crystal & symmetry & case & method & remark & highest-frequency Γ mode without LO–TO splitting [cm^-1] & measured \\
\hline
PtMo$_2$B$_2$ & Immm & - & PBEsol & without LO-TO splitting & 809 & - \\
2H-gallium(II) sulfide & - & uniaxial strain ε = +3% along [11$\bar{2}$0] & optB88-vdW & without LO-TO splitting & 350 & unstrained GaS (β, P63/mmc): highest zone-centre phonon 360.7 cm⁻¹ (298 K, A1g mode, Raman) \\
ZnCd$_2$Sn$_2$Te$_5$ & R3m & - & PBEsol & without LO-TO splitting & 162 & - \\
Ti$_2$VSiC$_4$ & P3m1 & - & PBEsol & without LO-TO splitting & 776 & - \\
ScZnRbBr$_6$ & P312 & - & HSE06 & without LO-TO splitting & 264 & - \\
Al$_3$MoY$_4$ & I4/mmm & - & PBEsol & without LO-TO splitting & 269 & - \\
cubic magnesium silicide & - & uniaxial strain ε = +1.2% along [001] & LDA & without LO-TO splitting & 288 & unstrained Mg2Si (Fm-3m): highest zone-centre phonon 267 cm⁻¹ (at 300 K) \\
Cr$_4$TaTi & F$\bar{4}$3m & (110) biaxial strain, ε$_∥$ = +2%, ε$_⊥$ = 0 & r2SCAN & without LO-TO splitting & 389 & - \\